Simulation summary

Crystal & Space group & System & Method & Atomic volume [Å³/atom] & measured \\
\hline
SrRhSi & P4/nmm & - & HSE & 24.5 & - \\
Pt$_2$Sc$_3$Sn$_3$ & P$\bar{6}$2m & - & GAM & 20.7 & - \\
wurtzite gallium arsenide & - & under biaxial strain of +3% in the (11$\bar{2}$0) plane & r²SCAN+D3(BJ)-ATM & 23.5 & unstrained GaAs (F-43m): volume = 22.59 Å³/atom (diffraction) \\
L10 MnPd & P4/mmm & uniaxial strain ε = -1.5% along [110] & DFT-LDA & 13.5 & unstrained MnPd (P4/mmm): volume = 14.84 Å³/atom (diffraction) \\
ordered RbCl$_{0.25}$Br$_{0.75}$ & Pm$\bar{3}$m & uniaxial strain ε = -1.2% along [110] & HSE & 41.0 & - \\
L11 CuPt & R$\bar{3}$m & - & PET-OMAD-S (machine-learned potential) & 13.4 & - \\
ordered RbIBr$_{0.5}$Cl$_{0.5}$ & P$\bar{1}$ & 2/2 superlattice & r²SCAN & 43.6 & - \\
RaTe$_3$ & P$\bar{4}$2$_1$m & - & mBEEF & 39.1 & - \\
ordered In$_{0.5}$Al$_{0.5}$P & P3m1 & - & GGA-PBEsol & 22.8 & - \\
AlB2-type zirconium diboride & - & uniaxial strain ε = -1.6% along [1$\bar{1}$00] & HSE & 10.0 & unstrained ZrB2 (P6/mmm): volume = 10.18 Å³/atom (diffraction) \\
Ta2NbSi & Ama2 & - & TM & 16.4 & - \\
Al2BAs3 & Imm2 & +0.5% biaxial strain in the (100) plane & GGA-PBEsol & 19.6 & - \\
ordered PbS$_{0.4}$Se$_{0.4}$Te$_{0.2}$ & R3m & uniaxial strain ε = +2% along [0001] & HISS & 29.2 & - \\
CaClI & C2/m & +1.5% uniaxial strain along [001] & r²SCAN+D3(BJ) & 34.7 & - \\
hafnium tin carbide MAX phase & - & - & HSE & 17.3 & - \\
Al$_9$SrY$_2$ & R$\bar{3}$m & - & SevenNet-l3i5 (machine-learned potential) & 20.6 & - \\
CdSnTe$_4$Zn$_2$ & I$\bar{4}$ & - & HSE & 34.4 & - \\
cobalt distannide & I4/mcm & uniaxial strain ε = +1.2% along [100] & PET-OMat-S (machine-learned potential) & 18.7 & unstrained CoSn2 (I4/mcm): volume = 18.42 Å³/atom (diffraction) \\
ordered HgS$_{0.75}$Te$_{0.25}$ & Amm2 & - & Stillinger-Weber (force field) & 27.0 & - \\
CoSn & Cmcm & - & MS1 & 16.5 & - \\
tricopper silicide & Pm$\bar{3}$m & - & mBEEF & 11.5 & - \\
WMoCuPt & Pmmm & - & DFT-LDA & 14.0 & - \\
Ag6Ga & C2/m & - & SG4 & 16.5 & - \\
γ-molybdenum monocarbide & P$\bar{6}$m2 & under biaxial strain of +1% in the (0001) plane & TM & 10.4 & - \\